Calculated properties

| formula | space group | case | functional | remark | total magnetic moment per atom [μ_B/atom] | observed |
|---|---|---|---|---|---|---|
| CrTiCN | No. 47 | - | LDA | - | 0.0 | - |
| CsCeO2 | No. 123 | - | rSCAN | - | 0.2 | - |
| CdMnSSe | No. 156 | (0001)-layered antiferromagnetic order | vdW-DF-C09 | - | 0.0 | - |
| ZrNi3 | No. 221 | cell parameters taken from TiNi3 | LDA | - | 0.0 | - |
| VCuCl2F | No. 10 | - | PBEsol | - | 0.0 | - |
| HfCoNiSi2 | P42/mmc | - | LDA (VWN) | - | 0.0 | - |
| NaGdGa6 | No. 123 | under biaxial strain of -4.5% in the (110) plane, other dimensions fixed | PW91 | - | 0.9 | - |
| LiCrF5 | No. 14 | - | r²SCAN | - | 0.0 | - |
| L10 PtFe | P4/mmm | - | PBE | - | 1.7 | net moment = 1.7 μB/atom |
| FePd | No. 166 | - | revTPSS | - | 1.6 | Fe0.5Pd0.5 (alloy, Fm-3m): saturation moment per atom = 1.586 μB |
| CrSe2 | No. 164 | -1.5% equibiaxial strain in (0001) | r²SCAN | - | 0.8 | - |
| MgNi3O4 | No. 166 | at p = 3 GPa | PBE | - | 0.0 | - |
| LiCo2O4 | No. 74 | - | PBEsol | - | 0.0 | - |
| spinel Co3O4 | - | - | PBE+U | not the ground state | 1.5 | - |
| MnBiTe3 | No. 12 | +4.5% shear, axes [001] and [010] | rev-vdW-DF2 | - | 0.0 | - |
| PtMn3 | Pm-3m | - | LAK | not the ground state | 3.1 | - |
| AlBiFe2O6 | No. 146 | cell parameters taken from TiBiFe2O6 | PBE+U | - | 1.0 | - |
| Li2CoTiO4 | No. 1 | P1 ordering | HSE06 | not the ground state | 0.4 | - |
| Bi2RuFeO6 | No. 12 | - | PBEsol | - | 0.5 | - |
| Cu2CoSnS4 | No. 42 | +2% equibiaxial strain in (001) | PBEsol | - | 0.0 | - |
| LiFeS2O8 | No. 12 | +0.75% equibiaxial strain in (100) | PBEsol | - | 0.4 | - |
| ZrNbTi2O8 | No. 21 | - | HSE06 | - | 0.1 | - |
| Fe2PtNi | Pmmm | +3% biaxial strain in the (001) plane | PBEsol | - | 1.6 | - |
| Sr3Fe2O5Br2 | No. 139 | - | r²SCAN+rVV10 | not the ground state | 0.8 | - |